Q: What does HSE06+D3 give for Xe in R-3m (pressurized to 4 GPa)?
A: The calculated smallest direct gap is 7.692 eV and the enthalpy relative to the fcc structure is -0.11 meV/atom.
In experiments on Xe (Fm-3m) at ambient pressure, the band gap is 9.29 eV.